Calculated properties

HfWO₅ (Pmn2₁, orthorhombic), on the lattice of TiWO5 by DFT-PBEsol => average distance from each atom to its closest neighbor 1.854 Å, Hf-site bond distance averaged over the first neighbor shell 1.935 Å
Ga (Cmce, orthorhombic), -2.4% biaxial strain in the (001) plane by SevenNet-0 (machine-learned potential) (remark: doubtful: it relaxed to a cell whose proportions differ from the given one's by over 8%) => lowest zone-center optical phonon frequency (negative if imaginary) 61.33 cm-1
Hf₂SiN₄ (I4̄2d, tetragonal), +2.4% biaxial strain in the (001) plane, other dimensions held by DFT-PBE => average distance from each atom to its closest neighbor 1.860 Å, shortest Si–neighbor distance in the first coordination shell 1.769 Å, longest Si–X distance (X = first-shell neighbor) 1.769 Å
MnCoPt₂ (Pmmm, orthorhombic), -1.2% uniaxial strain along [100] by DFT-PBEsol => density of states within about 0.4 eV of the Fermi energy 1.003 states/eV per atom, maximum atom-resolved spin moment 3.306 μB, energy relative to the unstrained structure 2.120 meV/atom, σ (uniaxial, tension positive) -4.210 GPa
NiMnSb (I4̄m2, tetragonal) by SevenNet-0 (machine-learned potential) (remark: not the ground state) => formation energy -0.18 eV per atom
sulvanite Cu₃NbS₄ by DFT-PBE => mean atomic volume 21.3 Å³ per atom [lab value: volume = 20.80 Å³/atom (294 K, diffraction)]
ZnHgS₂ (P4̄m2, tetragonal), +0.75% uniaxial strain along [100] by SevenNet-0 (machine-learned potential) => lowest zone-center optical phonon frequency (negative if imaginary) 51.74 cm-1
Ti2MoWCN (Imm2), +1.5% biaxial strain in the (001) plane by DFT-PBE => density of states within about 0.2 eV of the Fermi energy 0.867 states/eV per atom, energy relative to the unstrained structure 7.879 meV/atom, half-trace of the in-plane stress tensor (compression negative) 6.270 GPa
Ir₂NiCuAl₄ (Cmmm, orthorhombic), +2.4% uniaxial strain along [010], other dimensions held by PET-OMat-S (machine-learned potential) => energy relative to the unstrained structure 4.535 meV/atom, σ (uniaxial, tension positive) 4.430 GPa
Hf₃NbS₈ (P2/m, monoclinic), +3% uniaxial strain along [010] by r2SCAN+D3(BJ) => mean atomic volume 21.8 Å³ per atom
CeHf (R3̄m, rhombohedral) by DFT-PBE => density of states within about 0.2 eV of the Fermi energy 2.344 states/eV per atom, mean magnitude of the group velocity on the Fermi surface 2.734 10⁵ m/s
W₃ReSe₈ (P6̄m2, hexagonal) by optB86b-vdW => net magnetic moment μ 0.00 μB per atom
Si₂GeO₆ (C2, monoclinic), +2.4% biaxial strain in the (001) plane, other dimensions held by vdW-DF-C09 => m_h* (harmonic average over directions) 3.140 m₀
Ni₄ZnO₅ (Immm, orthorhombic), +2% biaxial strain in the (001) plane by DFT-PBE => lattice parameter a 3.069 Å, unit-cell parameter b 4.324 Å, c lattice constant 14.71 Å, density 6.468 g/cc, average distance from each atom to its closest neighbor 2.106 Å, shortest Ni–neighbor distance in the first coordination shell 2.095 Å
B2 CoFe (Pm-3m) by EAM (force field) => mean atomic volume 11.4 Å³ per atom [lab value: volume = 11.66 Å³/atom (diffraction)]
PbAl2Te4 (I422) by rev-vdW-DF2 => elastic stiffness constant C13 17.52 GPa, elastic stiffness constant C33 73.18 GPa, elastic stiffness constant C44 16.16 GPa, Voigt-Reuss-Hill Poisson ratio ν_VRH 0.302, longitudinal sound velocity v_l (polycrystalline) 2.934 km/s, polycrystalline shear wave velocity 1.563 km/s
Hf₄ZrNbN₆ (P3m1, trigonal), +1.5% biaxial strain in the (0001) plane by PET-OMat-S (machine-learned potential) => mean atomic volume 11.8 Å³ per atom
AgInSn2 (P-6m2), -2% uniaxial strain along [11-20] by DFT-r2SCAN => average lateral strain 1.442 %
ScInGa₂O₆ (Cm, monoclinic), +1% biaxial strain in the (001) plane by MACE-MPA-0 (machine-learned potential) => energy relative to the unstrained structure 1.633 meV/atom, half-trace of the in-plane stress tensor (compression negative) 2.100 GPa
Pb2HfTiO6 (Pmm2) by vdW-DF (remark: doubtful) => m_h* (harmonic average over directions) 0.600 m₀
MnFe₂ (P3̄m1, trigonal), -1.5% biaxial strain in the (0001) plane by DFT-r2SCAN => lowest zone-center optical phonon frequency (negative if imaginary) 157.6 cm-1
MoCrBi₄ (C2, monoclinic), +1% uniaxial strain along [001] by DFT-PBEsol => longest Mo–X distance (X = first-shell neighbor) 2.821 Å, average lateral strain -0.313 %
PtNiGeSi (Pmn2₁, orthorhombic), +1.5% shear strain between [100] and [010] by DFT-r2SCAN => density of states at the Fermi level 0.286 states/eV per atom
CsCl-type LaZn by DFT-r2SCAN => formation energy -0.34 eV per atom [lab value: formation enthalpy = -60 kJ/mol, or -0.311 eV per atom (give or take 0.053, at 298 K, by solution calorimetry in tin)]